## Hf3ZrSe4Te4, sheet, -1.5% biaxial strain in its plane
DFT (PBE) results
mean NN distance: 2.741 Å
height difference Δz between the highest and lowest atoms: 3.414 Å
minimum first-shell distance around Se: 2.659 Å
longest Se–X distance (X = first-shell neighbor): 2.688 Å

## Ru2CoCu in Pmm2, #25
PET-OMat-S (machine-learned potential) results
atomic volume: 13 Å^3/atom

## GaAlPAs in Pmm2, -2.4% uniaxial strain along [010]
GW (G0W0@PBE) results
calculated E_gap: 1.6 eV

## MgZnO2 in P3m1, -0.5% biaxial strain in the (0001) plane
DFT (PBE) results
εzz (z normal to the (0001) plane): 0.501 %

## Pb2ZrTiO6 in P4/mmm, at 1.5 GPa
PET-OMAD-S (machine-learned potential) results
atomic volume: 13 Å^3/atom

## wurtzite cadmium sulfide, under biaxial strain of +2% in the (0001) plane
HSE06@PBE results
calculated E_gap: 1.9 eV
experiment: unstrained CdS (P63mc): band gap = 2.58 eV (at 1.3 K)

## CdSn4S5 in I4/mmm, #139, under biaxial strain of -0.75% in the (001) plane
DFT (PBEsol) results
atomic volume: 23 Å^3/atom

## Pb3SSe2 in I4/mmm, #139
MS2 results
remark: doubtful: it includes the strain energy of another functional's geometry
formation enthalpy: -0.5 eV atom⁻¹

## NbMo3S7Se in P3m1, #156
rev-vdW-DF2 results
remark: doubtful: it includes the strain energy of another functional's geometry
formation enthalpy: -1.0 eV atom⁻¹

## nickel selenide in Fm-3m, #225
DFT (PBE) results
near-Fermi-level density of states (DOS, window half-width ≈ 0.2 eV): 0.779 states/eV per atom
average vF: 6.690 10⁵ m/s

## B1 indium arsenide
CHGNet 0.3.0 (machine-learned potential) results
atomic volume: 24 Å^3/atom
experiment: InAs (F-43m): volume = 27.79 Å³/atom (diffraction)

## beta-titanium
optB88-vdW results
near-Fermi-level density of states (DOS, window half-width ≈ 0.2 eV): 2.218 states/eV per atom
average vF: 3.058 10⁵ m/s

## TiNiGeSi in Pmn2_1, #31
SevenNet-0 (machine-learned potential) results
wavenumber of the lowest-lying optical phonon at the Brillouin zone centre (negative if imaginary): 71.25 cm⁻¹

## trichromium silicide in Fm-3m, #225, under biaxial strain of +3% in the (110) plane
DFT (PBE) results
remark: doubtful
net magnetic moment μ: 0.5 μB/atom

## Bi3SbSe3Te3, sheet
HSE06 hybrid DFT results
ionisation energy: 5.7 eV

## Au3Ni in Pm-3m, on the lattice of Pt3Ni
DFT (PBEsol) results
mean NN distance: 2.704 Å
⟨d⟩ from the Au site to its 12 NNs: 2.704 Å